Calculated properties

compound  symmetry  system  functional  cell volume per atom [A^3/atom]  lab value
MnCoNi2  Pmmm  +0.75% strain applied along the [010] axis  MEAM (force field)  11  -
CuAlTe2  Amm2  -  PBE+D3(BJ)  24  -
Ag2V3S6Te  P-62m  +1.2% strain applied along the [1-100] axis  PET-OMat-S (machine-learned potential)  18  unstrained Ag2V3S6Te (P-62m): volume = 17.74 Å³/atom (293 K, diffraction)
SrAl2Si2  P-3m1  -1.5% biaxial strain parallel to (0001)  DFT-PBE  22  -
Ti2Ag  I4/mmm  +2% biaxial strain parallel to (001)  DFT-PBEsol  17  -
RhCo3  Pmm2  +1.5% uniaxial strain along [001]  MACE-MPA-0 (machine-learned potential)  12  -
Mn4Ir3RhSi4  Pm  -0.8% strain applied along the [010] axis  DFT-PBE  14  -
NaInO2  P3m1  at 4 GPa  DFT-PBE  16  -
WMoS4  P-6m2  -  PBE+U+D3(BJ)  17  -
InGaNAs  P3m1  +1.2% strain applied along the [0001] axis  DFT-PBEsol  19  -
ilmenite CdSnO3  R-3  -1% biaxial strain parallel to (0001)  MACE-MPA-0 (machine-learned potential)  13  -
TiSi2O6  C2  -1.5% biaxial strain parallel to (001)  DFT (LDA)  13  -